DFT results

With MACE-MPA-0 (machine-learned potential), we obtain for SnGeSi3 (space group R3m) (under biaxial strain of +2% in the (0001) plane) a volume of 24 Å³ per atom.
With DFT (PBEsol), we obtain for FeTaO2Se2 (space group P2/m) (-0.75% uniaxial strain along [001]) a magnetic moment of 0.0 μB per atom.
Calculations on TaNbAl6 (space group P4/mmm) (under biaxial strain of -1% in the (001) plane) with DFT (PBEsol) yield a lattice constant a of 3.788 Å, a lattice constant c of 8.568 Å, a density of 5.886 g/cm³, a mean distance to the nearest neighbour of 2.678 Å, a shortest distance from Al to its first shell of neighbours of 2.678 Å and a longest distance from Al to its first shell of neighbours of 2.863 Å.
Calculations on spinel copper cobaltite (under biaxial strain of +1.6% in the (001) plane) with DFT-LDA yield a largest spin moment on one atom of 0.238 μB.
With DFT (PBE), we obtain for La2Co12P7 (space group P-6) a formation energy of -0.7 eV per atom.
With DFT (PBE), we obtain for hexagonal lanthanum oxysulphide (space group P-3m1) (under biaxial strain of +2.4% in the (10-10) plane) (remark: doubtful) an electron effective mass of 1.13 electron masses.
Calculations on Ge4SSe3 (space group Pmmm) with PET-OMAD-S (machine-learned potential) yield a shear modulus (Hill average) of 32.62 GPa and a Young's modulus (Hill average) of 83.50 GPa.
Calculations on Fe3GaO6 (space group R3) (under biaxial strain of -0.5% in the (0001) plane) with DFT (PBE) yield a lattice constant a of 5.022 Å, a lattice constant c of 13.88 Å, a density of 5.477 g/cm³, a mean distance to the nearest neighbour of 1.933 Å, a shortest distance from Fe to its first shell of neighbours of 1.921 Å and a longest distance from Fe to its first shell of neighbours of 2.162 Å.
Calculations on Ca2Hg3Si (space group R-3m) with PBE+D3(BJ) (remark: without LO-TO splitting) yield a highest zone-center phonon of 234 cm⁻¹.
Calculations on Nb2Mo (space group P-3m1) with PET-OMAD-S (machine-learned potential) yield a lowest optical phonon at the zone centre (negative if imaginary) of 148.6 cm⁻¹.
With r2SCAN meta-GGA, we obtain for ScInN2 (space group P-3m1) a formation energy of -1.0 eV per atom.
With MACE-MPA-0 (machine-learned potential), we obtain for Na3Ag3O2I2 (space group P-4m2) (remark: without LO-TO splitting) a highest zone-center phonon of 369 cm⁻¹.
With r2SCAN meta-GGA, we obtain for PbBi2TiO6 (space group R3) a formation energy of -1.9 eV per atom.
Calculations on zinc tin diarsenide (space group P-4m2) (with the lattice vectors of ZnSnP2) with DFT (PBE) yield a mean distance to the nearest neighbour of 2.428 Å and a mean distance from the As site to its 4 nearest neighbours of 2.474 Å.
With DFT (PBEsol), we obtain for Li2CdSn (space group Fm-3m) a lowest optical phonon at the zone centre (negative if imaginary) of 81.78 cm⁻¹.
With GLLB-SC, we obtain for LiTaO3 (space group R-3c) (-2.25% uniaxial strain along [1-100]) a calculated band gap of 5.9 eV. Experiment gives unstrained LiTaO3 (R3c) a band gap of 4.7 eV.
With DFT (PBEsol), we obtain for Co2SiO4 (space group Fd-3m) (no spin) a density of states within about 0.4 eV of the Fermi level of 0.946 states/eV per atom and an energy relative to the ferromagnetic start of 746.0 meV per Co atom.
Calculations on ScInGa2Al2N6 (space group Cm) (under biaxial strain of +0.5% in the (100) plane) with DFT (PBEsol) yield an energy relative to the unstrained cell of 0.506 meV/atom and a mean in-plane stress, positive in tension of 1.433 GPa.
With WC, we obtain for Ti4FeS8 (space group F-43m) a magnetic moment of 0.2 μB per atom.
With SevenNet-0 (machine-learned potential), we obtain for Rb2NbPAs (space group Immm) a lowest optical phonon at the zone centre (negative if imaginary) of 12.95 cm⁻¹.
Calculations on titanium monosilicide (space group Cmmm) with PET-OMAD-S (machine-learned potential) yield a shear modulus (Hill average) of 50.12 GPa, a Young's modulus (Hill average) of 133.7 GPa, a Poisson's ratio (Hill average) of 0.334, a longitudinal speed of sound in a polycrystal of 6.700 km/s, a transverse speed of sound in a polycrystal of 3.346 km/s and an elastic Debye temperature of 462.8 K. In the lab, TiSi (Pnma) shows a Young's modulus of 264 GPa (polycrystal, nanoindentation at 50 mN).
Calculations on calcite-type nickelous carbonate with MACE-MPA-0 (machine-learned potential) yield a volume of 9 Å³ per atom. Measurements on it find a volume of 8.98 Å³/atom (diffraction).
With DFT (PBE), we obtain for Ba2TiSnO6 (space group Pmm2) (-1% biaxial strain in the (001) plane) a lowest optical phonon at the zone centre (negative if imaginary) of -181.6 cm⁻¹, a mean electronic relative permittivity of 5.132 and a long-wavelength refractive index (mean over directions) of 2.265.
Calculations on PbCdSe2 (space group P3m1) with HSE06 hybrid DFT yield a calculated smallest direct gap of 2.309 eV.